Computed values

Task: estimate the LDA result for CI3F (Pnma, orthorhombic).
Answer: calculated smallest valence-to-conduction band gap at the same k-point 1.730 eV

Q: What does HSE06 give for K2NaTiOF5 (I4mm, tetragonal)?
A: The calculated smallest valence-to-conduction band gap at the same k-point is 6.214 eV.

Task: estimate the B1WC result for boron monophosphide (P63/mmc, hexagonal) (+1.5% (0001) biaxial strain).
Answer: calculated smallest valence-to-conduction band gap at the same k-point 1.516 eV
When BP (F-43m) is measured, the smallest direct gap is 4.25 eV (film, photo- and electroreflectance).

Q: What does M06-SX give for 15R-ZnS (R3m) (+1.5% uniaxial strain along [0001])?
A: The calculated smallest valence-to-conduction band gap at the same k-point is 3.374 eV.
In the lab, unstrained ZnS (β, F-43m) shows a band gap of 3.66 eV.

Task: estimate the r²SCAN+D3(BJ) result for InBrF (C2/m, monoclinic).
Answer: calculated smallest valence-to-conduction band gap at the same k-point 2.488 eV

Task: estimate the DSH result for Ca2H3Br (P-3m1, trigonal) (+1.6% strain applied along the [0001] axis).
Answer: calculated smallest valence-to-conduction band gap at the same k-point 3.524 eV

Q: What does HLE17 give for scheelite-type yttrium vanadate (6 GPa)?
A: The calculated smallest valence-to-conduction band gap at the same k-point is 2.862 eV.
Measurements on YVO4 (I41/amd) at ambient pressure find a band gap of 3.5 eV.

Task: estimate the HSE06@PBE result for CuAu-ordered GaP0.5As0.5 (-1% (001) biaxial strain).
Answer: calculated smallest valence-to-conduction band gap at the same k-point 1.983 eV
When GaP0.5As0.5 (alloy, F-43m) is measured, the smallest direct gap is 2.04 eV (polycrystal, 1e+17 carriers per cm³, 300 K, electroreflectance).